First-principles data

## rammelsbergite (NiAs2) (Pnnm)
r2SCAN results
cell volume per atom: 16.3 Å3/atom
observed: volume = 16.29 Å³/atom (diffraction)

## Hf2GeN4 (I-42d), +2.4% uniaxial strain along [001], other dimensions held
DD-RSH-CAM results
calculated minimum direct energy gap: 3.249 eV

## BaSrTe2 (P4/mmm), +2% uniaxial strain along [001]
PBEsol on HSE06 bands with spin–orbit coupling results
isotropically averaged electron mobility μe at 300 K: 48.51 cm²/Vs
longitudinal electron mobility (parallel to stress, 300 K): 41.89 cm²/Vs
mean electron mobility transverse to the applied stress at 300 K: 51.82 cm²/Vs

## SrZn2SiAs (I4mm)
HSE06 results
density of states within about 0.2 eV of the Fermi energy: 0.343 states/eV per atom